r²SCAN gives MgPd₂ (Pnma) an unscreened plasma frequency of 4.7 eV, a vF,rms of 0.79 ×10⁶ m/s, a D(EF) including both spins of 0.20 per eV per atom, a λep of 0.09, a transport electron-phonon coupling constant of 0.09 and a λtr-weighted median phonon energy of 14 meV. r²SCAN gives TbIr₃B₂ (P6/mmm) an unscreened plasma frequency of 4.4 eV, a vF,rms of 0.58 ×10⁶ m/s, a D(EF) including both spins of 0.30 per eV per atom, a λep of 0.95, a transport electron-phonon coupling constant of 1.04 and a λtr-weighted median phonon energy of 7.4 meV. r²SCAN predicts that L12 MgAg₃ (Pm3̄m) has an unscreened plasma frequency of 9.0 eV, a vF,rms of 1.39 ×10⁶ m/s, a logarithmic moment ωln of the Eliashberg function of 13 meV, an Allen–Dynes root-mean-square phonon frequency ω2 of 16 meV, a λ⟨(ħω)²⟩ of 53 meV² and a λ-weighted median phonon energy of 12 meV. r²SCAN gives MgZn2-type YbCd₂ an ωp (E ∥ a) of 3.9 eV and a ħω_p,c of 3.6 eV. r²SCAN gives HoRhGe2 (Immm) an unscreened plasma frequency of 3.3 eV, a vF,rms of 0.57 ×10⁶ m/s, a logarithmic moment ωln of the Eliashberg function of 12 meV, an Allen–Dynes root-mean-square phonon frequency ω2 of 15 meV, a λ⟨(ħω)²⟩ of 80 meV² and a λ-weighted median phonon energy of 12 meV. r²SCAN predicts that IrB (Cmcm) has an ωp (E ∥ a) of 4.3 eV, a Drude plasma frequency along b of 2.9 eV and a ħω_p,c of 3.7 eV. r²SCAN gives LaMg₂Ni (Cmcm) an unscreened plasma frequency of 3.2 eV, a vF,rms of 0.36 ×10⁶ m/s, a D(EF) including both spins of 0.68 per eV per atom, a λep of 0.53, a transport electron-phonon coupling constant of 0.56 and a λtr-weighted median phonon energy of 9.2 meV. PBEsol + spin-orbit coupling gives Ba₂Sb (I4/mmm) an unscreened plasma frequency of 2.2 eV, a vF,rms of 0.31 ×10⁶ m/s, a D(EF) including both spins of 0.79 per eV per atom, a λep of 0.78, a transport electron-phonon coupling constant of 0.79 and a λtr-weighted median phonon energy of 5.8 meV. r²SCAN gives Rh₂Si (Pnma) an unscreened plasma frequency of 3.1 eV, a vF,rms of 0.25 ×10⁶ m/s, a logarithmic moment ωln of the Eliashberg function of 18 meV, an Allen–Dynes root-mean-square phonon frequency ω2 of 21 meV, a λ⟨(ħω)²⟩ of 220 meV² and a λ-weighted median phonon energy of 18 meV. r²SCAN predicts that SrAg₂Ge₂ (I4/mmm) has an unscreened plasma frequency of 5.3 eV, a vF,rms of 0.89 ×10⁶ m/s, a D(EF) including both spins of 0.30 per eV per atom, a λep of 0.34, a transport electron-phonon coupling constant of 0.33 and a λtr-weighted median phonon energy of 13 meV. r²SCAN predicts that BaAl₂Si₂ (Cmcm) has an unscreened plasma frequency of 2.2 eV, a vF,rms of 0.53 ×10⁶ m/s, a logarithmic moment ωln of the Eliashberg function of 12 meV, an Allen–Dynes root-mean-square phonon frequency ω2 of 19 meV, a λ⟨(ħω)²⟩ of 160 meV² and a λ-weighted median phonon energy of 11 meV. GGA-PBEsol gives NaCl-type NpP an ωp for majority-spin electrons of 1.5 eV, a majority-spin DOS at EF of 4.22 per eV per atom, an electron-phonon coupling strength in the majority-spin channel of 0.39, a λtr (majority spin) of 0.35, a ħω_p (minority spin) of 2.8 eV and a minority-spin DOS at EF of 0.20 per eV per atom. r²SCAN gives Ta4NiP (P4/mcc) an ωp (E ∥ a) of 2.6 eV and a ħω_p,c of 4.1 eV. r²SCAN gives SrPt2Si (P6222) an unscreened plasma frequency of 2.8 eV, a vF,rms of 0.38 ×10⁶ m/s, a D(EF) including both spins of 0.41 per eV per atom, a λep of 0.44, a transport electron-phonon coupling constant of 0.45 and a λtr-weighted median phonon energy of 11 meV. r²SCAN gives MgZr₂ (R3̄m) an unscreened plasma frequency of 3.5 eV, a vF,rms of 0.50 ×10⁶ m/s, a logarithmic moment ωln of the Eliashberg function of 12 meV, an Allen–Dynes root-mean-square phonon frequency ω2 of 14 meV, a λ⟨(ħω)²⟩ of 100 meV² and a λ-weighted median phonon energy of 10 meV. r²SCAN predicts that Li₃Pb (Fm3̄m) has an unscreened plasma frequency of 5.9 eV, a vF,rms of 0.88 ×10⁶ m/s, a D(EF) including both spins of 0.31 per eV per atom, a λep of 0.49, a transport electron-phonon coupling constant of 0.48 and a λtr-weighted median phonon energy of 7.8 meV. r²SCAN gives η-AuSn₄ (Ccce) an unscreened plasma frequency of 5.5 eV, a vF,rms of 0.82 ×10⁶ m/s, a logarithmic moment ωln of the Eliashberg function of 6.9 meV, an Allen–Dynes root-mean-square phonon frequency ω2 of 9.0 meV, a λ⟨(ħω)²⟩ of 69 meV² and a λ-weighted median phonon energy of 6.6 meV. PBEsol + spin-orbit coupling predicts that LaOs2Si2 (I4/mmm) has an ωp (E ∥ a) of 3.3 eV and a ħω_p,c of 5.2 eV. r²SCAN predicts that Ti3AlC2 (P63/mmc) has an unscreened plasma frequency of 3.3 eV, a vF,rms of 0.42 ×10⁶ m/s, a D(EF) including both spins of 0.30 per eV per atom, a λep of 0.19, a transport electron-phonon coupling constant of 0.20 and a λtr-weighted median phonon energy of 34 meV. r²SCAN gives Mg₂Pt (I4/mcm) an unscreened plasma frequency of 4.4 eV, a vF,rms of 0.73 ×10⁶ m/s, a logarithmic moment ωln of the Eliashberg function of 16 meV, an Allen–Dynes root-mean-square phonon frequency ω2 of 22 meV, a λ⟨(ħω)²⟩ of 93 meV² and a λ-weighted median phonon energy of 20 meV. r²SCAN predicts that Cu₇Ag (P4/mmm) has an unscreened plasma frequency of 8.7 eV, a vF,rms of 1.12 ×10⁶ m/s, a D(EF) including both spins of 0.28 per eV per atom, a λep of 0.14, a transport electron-phonon coupling constant of 0.14 and a λtr-weighted median phonon energy of 17 meV. r²SCAN predicts that La3Pd4Ge4 (Immm) has an unscreened plasma frequency of 3.4 eV, a vF,rms of 0.37 ×10⁶ m/s, a D(EF) including both spins of 0.70 per eV per atom, a λep of 0.83, a transport electron-phonon coupling constant of 0.89 and a λtr-weighted median phonon energy of 9.3 meV. Experiment gives La3Pd4Ge4 (Immm) an electron–phonon coupling constant of 0.48 (polycrystal, by McMillan's formula, McMillan formula from Tc and calorimetric Debye temperature). PBEsol + spin-orbit coupling gives Hf₄AlSnC₂ (P6̄m2) an unscreened plasma frequency of 4.0 eV, a vF,rms of 0.59 ×10⁶ m/s, a logarithmic moment ωln of the Eliashberg function of 20 meV, an Allen–Dynes root-mean-square phonon frequency ω2 of 30 meV, a λ⟨(ħω)²⟩ of 230 meV² and a λ-weighted median phonon energy of 18 meV. r²SCAN predicts that ScZr₂Ru₄Ga (R3̄m) has an ωp (E ∥ a) of 4.0 eV and a ħω_p,c of 4.3 eV. r²SCAN predicts that CuGeAsTe (R3m) has an ωp (E ∥ a) of 2.7 eV and a ħω_p,c of 2.3 eV. r²SCAN predicts that NbPt₂ (Immm) has an unscreened plasma frequency of 6.4 eV, a vF,rms of 0.68 ×10⁶ m/s, a D(EF) including both spins of 0.53 per eV per atom, a λep of 0.43, a transport electron-phonon coupling constant of 0.46 and a λtr-weighted median phonon energy of 17 meV. r²SCAN gives LaPd₄In₂ (I4/mmm) an ωp (E ∥ a) of 5.3 eV and a ħω_p,c of 5.2 eV. r²SCAN gives TiTe₄ (P4/mcc) an unscreened plasma frequency of 2.0 eV, a vF,rms of 0.38 ×10⁶ m/s, a logarithmic moment ωln of the Eliashberg function of 9.9 meV, an Allen–Dynes root-mean-square phonon frequency ω2 of 14 meV, a λ⟨(ħω)²⟩ of 54 meV² and a λ-weighted median phonon energy of 11 meV. r²SCAN gives MoSi2-type Ti₂Zn an ωp (E ∥ a) of 4.1 eV and a ħω_p,c of 3.5 eV. r²SCAN predicts that delta′-Ti₂N (I4₁/amd) has an unscreened plasma frequency of 3.1 eV, a vF,rms of 0.33 ×10⁶ m/s, a D(EF) including both spins of 0.41 per eV per atom, a λep of 0.34, a transport electron-phonon coupling constant of 0.37 and a λtr-weighted median phonon energy of 26 meV. PBEsol + spin-orbit coupling gives Hf₆NiGa₂ (P6̄2m) an unscreened plasma frequency of 3.8 eV, a vF,rms of 0.34 ×10⁶ m/s, a logarithmic moment ωln of the Eliashberg function of 8.9 meV, an Allen–Dynes root-mean-square phonon frequency ω2 of 12 meV, a λ⟨(ħω)²⟩ of 100 meV² and a λ-weighted median phonon energy of 8.5 meV. r²SCAN predicts that LaRu₂P₂ (I4/mmm) has an unscreened plasma frequency of 4.4 eV, a vF,rms of 0.49 ×10⁶ m/s, a logarithmic moment ωln of the Eliashberg function of 14 meV, an Allen–Dynes root-mean-square phonon frequency ω2 of 21 meV, a λ⟨(ħω)²⟩ of 310 meV² and a λ-weighted median phonon energy of 11 meV.